Simulation summary

SevenNet-l3i5 (machine-learned potential) run on NbCoNiAl (F-43m) finished: min. optical phonon freq. at Γ (imag. as negative) = -45.43 cm^-1
GGA-PBEsol run on TiNb2RuN2 (Imm2) finished: formation enthalpy = -0.85 eV/atom
LDA run on Li2NaTaS4 (P-42m), +4.5% biaxial strain in the (001) plane, other dimensions held finished: strain energy = 10.40 meV atom⁻¹, average in-plane normal stress (+ tensile, − compressive) = 1.143 GPa
PET-MAD-S 1.6 (machine-learned potential) run on LiAgCl2 (P-4m2) finished: min. optical phonon freq. at Γ (imag. as negative) = 48.48 cm^-1
SevenNet-0+D3(BJ) (machine-learned potential) run on Al6N5As (P31m) (remark: without LO-TO splitting) finished: ω_max(Γ) = 672 cm^-1
PET-OMat-S (machine-learned potential) run on Ca2LaTaSe6 (R-3) finished: min. optical phonon freq. at Γ (imag. as negative) = 33.15 cm^-1
SG4 run on In5GaAs2Sb4 (P3m1) finished: min. optical phonon freq. at Γ (imag. as negative) = 24.31 cm^-1
MACE-MPA-0 (machine-learned potential) run on ordered Hf0.5Ti0.25Zr0.25N (P2/m) finished: min. optical phonon freq. at Γ (imag. as negative) = 85.38 cm^-1
GGA-PBEsol run on ordered CdS0.25Se0.25Te0.5 (R-3m), at 1.5 GPa finished: min. optical phonon freq. at Γ (imag. as negative) = 43.34 cm^-1
LDA run on Ti2PdN (R-3m) finished: DOS within ~0.2 eV of E_F = 0.595 states/eV per atom, average v_F = 3.101 10⁵ m/s
PBEsol+D3(BJ) run on moganite (SiO2) (C2/c) finished: V/N = 11.3 Å3/atom [measured: volume 12.67 Å³/atom (298 K, diffraction)]
GGA-PBEsol run on Mg3Sn3S4Se2 (P3m1) (remark: without LO-TO splitting) finished: ω_max(Γ) = 329 cm^-1